Simulation summary

With PBE+D3, we obtain for zinc oxide(10-10) (11.2 Å film) an IP of 5.90 eV. As measured, it has an ionisation energy of 7.82 eV ((10-10) face). With HSE06@PBE, we obtain for the (110) surface of zircon-type YAsO4 [I41/amd] (5.0 Å film) an IP of 8.88 eV. With HSE06@PBE, we obtain for the (100) surface of Ga2AlP3 [I-4m2] (3.9 Å film) an IP of 6.21 eV. Calculations on orthorhombic LiSiNO(100) [Pca21] (13.0 Å film) with PBEsol yield an IP of 6.04 eV.